According to rev-vdW-DF2, WMo3Se2Te6 (Cm) (-1% uniaxial strain along [010]) has a longest distance from W to its first shell of neighbours of 2.731 Å and a mean transverse strain of 0.200 %. At the r2SCAN level, cubic pyrochlore lead pyrotantalate (P = 12 GPa) shows a hole mass (harmonic mean over directions) of 1.959 m_e. At the HSE06@PBE level, InGa3Al2P2As4 (P1, #1) (-2% uniaxial deformation along [100]) shows a computed band gap of 1.79 eV. According to LDA, TiTaNbSi6 (P2, #3) has a formation energy of -0.64 eV/atom. At the rSCAN level, ordered Sc0.5Al0.5N (R-3m, #166) (uniaxial [11-20] strain of +3%, laterally clamped) (remark: doubtful) shows a mean electron effective mass of 0.39 m_e. According to PBEsol, TaCoAl2 (Fmmm, #69) has a volume of 14.4 Å³/atom. At the PBEsol level, Mg4ZnSb (R-3m) shows a formation energy of -0.15 eV/atom. At the rVV10 level, GeSi2C2 (R3m) shows a density of states within about 0.2 eV of the Fermi level of 0.188 states/eV per atom. According to PBE+D3(BJ), VPBr (P-6m2, #187) has a density of 5.146 g/cm³, a mean distance to the nearest neighbour of 2.448 Å, a lattice constant a of 3.163 Å, a lattice constant c of 12.05 Å and a mean distance from the V site to its 6 nearest neighbours of 2.448 Å. According to PBEsol, Ru2IrAg (Pmm2, #25) (-1% biaxial strain parallel to (001)) has a lattice constant a of 2.686 Å, a lattice constant b of 17.53 Å, a lattice constant c of 4.817 Å, a density of 14.71 g/cm³, a mean distance to the nearest neighbour of 2.622 Å and a shortest distance from Ru to its first shell of neighbours of 2.573 Å. At the r2SCAN level, BaPCl (Cc, #9) (-3% (001) biaxial strain, out-of-plane dimension fixed) shows a mean distance to the nearest neighbour of 2.540 Å, a shortest distance from Cl to its first shell of neighbours of 2.241 Å and a longest distance from Cl to its first shell of neighbours of 2.241 Å. According to PBEsol, chalcopyrite silver gallium disulfide (input structure in space group I-42d) (remark: without LO-TO splitting) has a highest zone-center phonon frequency of 350 cm-1. When it is measured, the highest zone-centre phonon is 368 cm⁻¹ (a transverse E mode).